First-principles data

Task: estimate the vdW-DF3-opt2 result for Ba3SnN [P63/mmc].
Answer: density of states within about 0.2 eV of the Fermi energy 0.960 states/eV per atom

Q: What does DFT-r2SCAN give for UPtAl [P-62m]?
A: The density of states within about 0.2 eV of the Fermi energy is 1.017 states/eV per atom, the near-EF spin polarization is 50.66 % and the largest atomic spin magnetic moment is 2.242 Bohr magnetons.
Experiment gives it an ordered moment of 1.16 μB (for U, 2 K, polarized neutron diffraction).

Task: estimate the DFT-PBEsol result for a GdRu2B2(010) slab [Fddd] (4.4 Å film).
Answer: density of states within about 0.2 eV of the Fermi energy 0.750 states/eV per atom, near-EF spin polarization -4.15 % and largest atomic spin magnetic moment 6.913 Bohr magnetons

Q: What does TM give for MnIr2Co [I-4m2]?
A: The density of states within about 0.2 eV of the Fermi energy is 0.894 states/eV per atom, the average electron speed at the Fermi level is 3.488 10⁵ m/s, the near-EF spin polarization is 26.23 % and the largest atomic spin magnetic moment is 2.502 Bohr magnetons.

Task: estimate the DFT-PBEsol result for a Fe2AgS3(001) slab [P21/c] (10.6 Å film) (remark: doubtful).
Answer: density of states within about 0.2 eV of the Fermi energy 0.523 states/eV per atom, near-EF spin polarization -26.61 % and largest atomic spin magnetic moment 2.478 Bohr magnetons

Task: estimate the optB88-vdW result for the (110) surface of HfNbMn2 [Fm-3m] (4.3 Å film).
Answer: density of states within about 0.2 eV of the Fermi energy 1.236 states/eV per atom, near-EF spin polarization -28.78 % and largest atomic spin magnetic moment 1.822 Bohr magnetons

Q: What does DFT-r2SCAN give for Sn2HgBi2 [P4/mbm]?
A: The density of states within about 0.2 eV of the Fermi energy is 0.438 states/eV per atom.

Q: What does DFT-HSE06 give for Y5CuGa4 [P4/mmm]?
A: The density of states within about 0.2 eV of the Fermi energy is 0.481 states/eV per atom.

Q: What does DFT-PBEsol give for a (11-20) slab of RuAgCu2 (about 8 Å thick, with Mg for the outermost Ag)?
A: The density of states within about 0.2 eV of the Fermi energy is 0.780 states/eV per atom, the near-EF spin polarization is 1.93 % and the largest atomic spin magnetic moment is 0.352 Bohr magnetons.

Task: estimate the optB86b-vdW result for SrMg2PtGe [I4mm].
Answer: density of states within about 0.2 eV of the Fermi energy 0.444 states/eV per atom

Task: estimate the HISS result for a Nb2WCrC2(110) slab [P4mm] (6.7 Å film).
Answer: density of states within about 0.2 eV of the Fermi energy 0.220 states/eV per atom

Q: What does r2SCAN+SOC give for Ru4RhAl5 [P4/mmm]?
A: The density of states within about 0.2 eV of the Fermi energy is 0.631 states/eV per atom.

Task: estimate the DFT-PBEsol result for HfPt2Cu [Pmmn].
Answer: density of states within about 0.2 eV of the Fermi energy 0.370 states/eV per atom

Task: estimate the DFT-r2SCAN result for a Fe4ZnGa(100) slab [C2/m] (3.5 Å film).
Answer: density of states within about 0.2 eV of the Fermi energy 0.832 states/eV per atom, near-EF spin polarization -51.21 % and largest atomic spin magnetic moment 3.068 Bohr magnetons

Task: estimate the DFT-r2SCAN result for a (100) slab of Pd2Au6Al (about 14 Å thick (on the ordered crystal's own axes), with Pt for the outermost Au).
Answer: density of states within about 0.2 eV of the Fermi energy 0.374 states/eV per atom

Task: estimate the DFT-PBEsol result for a Pd8Al2Sb(100) slab [C2/m] (19.8 Å film).
Answer: density of states within about 0.2 eV of the Fermi energy 0.434 states/eV per atom

Q: What does DFT-PBEsol give for the (100) surface of TiNb2Ge2 [P4/mbm] (6.7 Å film)?
A: The density of states within about 0.2 eV of the Fermi energy is 1.137 states/eV per atom.

Task: estimate the DFT-r2SCAN result for a (101) slab of ZrTiAg (about 10 Å thick, with Au for the outermost Ag).
Answer: density of states within about 0.2 eV of the Fermi energy 0.874 states/eV per atom, near-EF spin polarization 14.63 % and largest atomic spin magnetic moment 1.095 Bohr magnetons

Q: What does DFT-HSE06 give for a Ca5LaN4(010) slab [C2/m] (7.2 Å film)?
A: The density of states within about 0.2 eV of the Fermi energy is 0.235 states/eV per atom.

Q: What does DFT (LDA) give for an In6N3PAs2(10-10) slab [P31m] (17.3 Å film)?
A: The density of states within about 0.2 eV of the Fermi energy is 0.073 states/eV per atom.

Q: What does DFT-PBEsol give for a Ca2Bi3(110) slab [C2/m] (12.0 Å film)?
A: The density of states within about 0.2 eV of the Fermi energy is 0.497 states/eV per atom.

Q: What does DFT-PBEsol give for a (110) film of RhPt4 (about 9 Å thick ({210} on the underlying cubic axes), with Ni for the outermost Pt)?
A: The density of states within about 0.2 eV of the Fermi energy is 1.957 states/eV per atom, the near-EF spin polarization is -11.90 % and the largest atomic spin magnetic moment is 0.541 Bohr magnetons.

Q: What does rev-vdW-DF2 give for a (100) slab of BaAu4As2 (about 12 Å thick (on the ordered crystal's own axes), with Hg for the outermost Au) (remark: doubtful)?
A: The density of states within about 0.2 eV of the Fermi energy is 0.451 states/eV per atom.

Q: What does DFT-HSE06 give for a Zr4CoNi(100) slab [I422] (6.3 Å film)?
A: The density of states within about 0.2 eV of the Fermi energy is 0.828 states/eV per atom.

Q: What does DFT-PBEsol give for CaAuZn3 [Cmcm]?
A: The density of states within about 0.2 eV of the Fermi energy is 0.425 states/eV per atom.

Q: What does DFT-r2SCAN give for the (110) surface of Pt3Ag7 [Pmm2] (9.2 Å film) (remark: doubtful)?
A: The density of states within about 0.2 eV of the Fermi energy is 0.464 states/eV per atom.

Q: What does DFT-HSE06 give for RuIr2Co [P4/mmm]?
A: The density of states within about 0.2 eV of the Fermi energy is 0.543 states/eV per atom, the near-EF spin polarization is -13.14 % and the largest atomic spin magnetic moment is 2.228 Bohr magnetons.

Q: What does DFT-PBEsol give for Mg3LaY2Ir3 [Amm2]?
A: The density of states within about 0.2 eV of the Fermi energy is 0.509 states/eV per atom, the VRH shear modulus G is 38.12 GPa, the E_Hill is 100.9 GPa, the νH is 0.324, the longitudinal wave speed cL in a polycrystal is 4.110 km/s and the aggregate shear-wave velocity VS is 2.098 km/s.

Q: What does PBEsol+SOC give for a (101) film of MgSc4Ag (about 13 Å thick, with Y for the outermost Sc)?
A: The density of states within about 0.2 eV of the Fermi energy is 1.642 states/eV per atom.

Task: estimate the DFT (LDA) result for the (10-10) surface of ZrNi2Si [P63/mmc] (10.2 Å film).
Answer: density of states within about 0.2 eV of the Fermi energy 0.804 states/eV per atom

Task: estimate the r2SCAN+D3(BJ)+SOC result for Au3Ag2 [P4/m].
Answer: density of states within about 0.2 eV of the Fermi energy 0.249 states/eV per atom

Task: estimate the DFT (LDA) result for Ti4N3 [I4/mmm].
Answer: density of states within about 0.2 eV of the Fermi energy 0.554 states/eV per atom